Compound	Space group	Case	Theory	Remark	Highest Γ-point phonon frequency [cm⁻¹]	lab value
C$_6$H$_2$Br$_2$N$_2$O	P2$_1$2$_1$2$_1$	at 3 GPa	PET-OMat-S+D3(BJ) (machine-learned potential)	without LO-TO splitting	3189	-
Pb5CdSe6	C2/m	-	PET-OMat-S (machine-learned potential)	without LO-TO splitting	145	-
La$_3$RuGa$_2$Zn$_3$	P$\bar{6}$2m	-	DFT (PBEsol)	without LO-TO splitting	171	-
HfZrB$_2$	P4/mmm	lattice fixed to that of HfZrC$_2$	PET-MAD-S 1.6 (machine-learned potential)	without LO-TO splitting	553	-
Al$_6$PAs$_5$	R3	-	PET-MAD-S 1.6 (machine-learned potential)	without LO-TO splitting	398	-
Rb$_2$VBr$_2$I$_4$	I4/mmm	-	DFT (PBEsol)	without LO-TO splitting	286	-
Pt$_2$NiAgCo$_8$	P2/m	-	MACE-MPA-0 (machine-learned potential)	without LO-TO splitting	245	-
Mg$_2$Ga$_2$S$_2$Se$_3$	P$\bar{3}$m1	-	rev-vdW-DF2	without LO-TO splitting	428	-
Ga$_4$AlAs$_5$	I$\bar{4}$	+1.5% equibiaxial strain in (001)	MACE-MPA-0 (machine-learned potential)	without LO-TO splitting	319	-
LiZr$_3$O$_6$	Cm	-	MACE-MPA-0 (machine-learned potential)	without LO-TO splitting	483	-
Ti$_2$Fe$_7$	Fmmm	-	PET-OMat-S (machine-learned potential)	without LO-TO splitting	408	-
CoNi$_2$InSb	P$\bar{6}$m2	-	DFT (PBEsol)	without LO-TO splitting	303	-
W$_2$RuPt	Pmmm	-	MACE-MPA-0 (machine-learned potential)	without LO-TO splitting	192	-
C$_8$H$_{10}$Sb$_2$	P2$_1$/c	-	r2SCAN+D3(BJ)	without LO-TO splitting	3057	-
Fe$_2$AuPdNi$_4$	P4/mmm	-	SevenNet-0 (machine-learned potential)	without LO-TO splitting	189	-
Pb$_2$Si$_6$C$_7$Ge	R3m	-	PET-OMAD-S (machine-learned potential)	without LO-TO splitting	867	-
AuNbN$_2$	R$\bar{3}$m	-	DFT (LDA)	without LO-TO splitting	759	-
Ta2V3N5	P-6m2	-	SevenNet-l3i5 (machine-learned potential)	without LO-TO splitting	823	-
B2 NiAl	-	-	AM05+SOC	without LO-TO splitting	309	-
Al$_{13}$C$_2$	R$\bar{3}$m	-	DFT (PBEsol)	without LO-TO splitting	832	-
SnGeSi2O8	Pm	-	rigid-ion Morse (force field)	without LO-TO splitting	969	-
CuCd$_2$ScTe$_4$	I$\bar{4}$2m	-	PET-MAD-S 1.6 (machine-learned potential)	without LO-TO splitting	242	-
BeMg$_6$Te$_7$	R3	-	DFT (PBEsol)	without LO-TO splitting	417	-
YSc$_2$InN$_4$	Pmmm	-	DFT (r2SCAN)	without LO-TO splitting	617	-
C$_{12}$H$_{11}$Cl$_3$CoN$_6$	P$\bar{1}$	at 3 GPa	rVV10	without LO-TO splitting	3189	-
ZnRhTe	F$\bar{4}$3m	-	DFT (PBEsol)	without LO-TO splitting	168	-
ZrB$_{12}$	Fm$\bar{3}$m	+1.2% equibiaxial strain in (111)	hybrid DFT (HSE06)	without LO-TO splitting	1101	unstrained ZrB12 (Fm-3m): highest zone-centre phonon 1090 cm⁻¹ (single crystal, polarised Raman scattering)
Hf$_5$SnSi$_2$	I4/mcm	-	PET-OMat-S (machine-learned potential)	without LO-TO splitting	340	-
Pb$_3$Zn$_2$S$_2$Te$_3$	Cm	-	PET-OMAD-S (machine-learned potential)	without LO-TO splitting	317	-
Ga5P2AsSb2	R3m	-	PET-MAD-S 1.6 (machine-learned potential)	without LO-TO splitting	368	-
Na2SnBr4	Cmmm	-	DFT (PBEsol)	without LO-TO splitting	182	-
SnGe$_2$SeTe$_2$	I4/mmm	-	PET-OMat-S (machine-learned potential)	without LO-TO splitting	105	-